Re9C2N (P-62m) was studied in HSE06, where its cell volume per atom equals 12 Å³ per atom.

K2Li4BiAs (potassium lithium bismuth arsenide) (Pmm2) was studied in rVV10 (remark: doubtful: the gap is so narrow that the bands may be inverted), where its me* equals 0.12 m_0.

Within r²SCAN, orthorhombic-II HfO2 (under biaxial strain of +1.2% in the (001) plane) is found to have a longest Hf–neighbour distance in the first coordination sphere of 2.572 Å and a strain along the (001) plane normal of -0.988 %.

When Cu2O (Pn-3m) is measured, the volume is 12.97 Å³/atom (diffraction). cuprite (Cu2O) was studied in r²SCAN, where its cell volume per atom equals 13 Å³ per atom.

In6AlP6Sb (R3m) was studied in PBEsol0, where its calculated smallest valence-to-conduction band gap at the same k-point equals 0.874 eV.

Within LDA, CdZn4S2Se3 (R3m) is found to have an E_form of -0.7 eV/atom.

intermetallic WMnIrRh (I-4m2) was studied in PBEsol (remark: not the ground state), where its longitudinal acoustic velocity (polycrystalline average) equals 5.555 km/s, its polycrystalline shear wave velocity equals 3.207 km/s and its Debye temperature (elastic) equals 444.6 K.

Within LDA, intermetallic HfNi3Zn4 (I4/mmm) (fixed HfTi3Zn4 cell) is found to have a net magnetization of 0.0 Bohr magnetons per atom.

GeBiTe2Se (C2) (-0.5% biaxial strain in the (001) plane) was studied in r2SCAN+D3(BJ), where its longest Ge–neighbour distance in the first coordination sphere equals 2.587 Å and its strain along the (001) plane normal equals 0.437 %.

intermetallic RuCu7 (Fm-3m) was studied in MS2, where its near-Fermi-level density of states (DOS, window half-width ≈ 0.2 eV) equals 0.661 states/eV per atom.

Within PBEsol, Ge3SeTe2 (P3m1) is found to have a lowest optical phonon frequency at Γ (imaginary shown as negative) of 63.21 cm^-1.

full-Heusler TiFe2Ge (Fm-3m) (on the lattice of TiFe2Si) was studied in SCAN, where its largest atomic spin magnetic moment equals 0.000 Bohr magnetons.